r2SCAN+rVV10 gives RbTl4Cl5 (space group P21) a theoretical density of 5.74 g/cm^3, an E_compound − E_competing phases of 40 meV per atom and an E_coh per atom of 3.07 eV per atom. r2SCAN+rVV10 predicts that Tl3NbO4 (space group #160) has a computed bandgap of 2.65 eV. PBE predicts that Ti3SnV2S4 (space group #187) (NM calculation) has a theoretical density of 5.36 g/cm^3, an E_coh per atom of 5.23 eV per atom and a density of states at the Fermi level of 0.94 per eV per atom. r2SCAN gives CsYZn3Se5 (space group #160) a mean atomic volume of 26.5 Å3/atom. r2SCAN predicts that VF3 (space group Pm-3m) has a mean atomic volume of 14.2 Å3/atom. In the lab, VF3 (R-3c) shows a volume of 12.95 Å³/atom (diffraction). r2SCAN gives LiAlSi3O8 (space group #1) a net spin moment of 0.00 μB/atom. derived from the filling of voids (a learned potential's choice of filling) gives AlCrVO7 (space group P21/c) (element: Li) a specific capacity Q at full Li insertion of 108 mAh/g. r2SCAN gives DyAgAs2 (space group #129) a ΔEf of -0.86 eV per atom.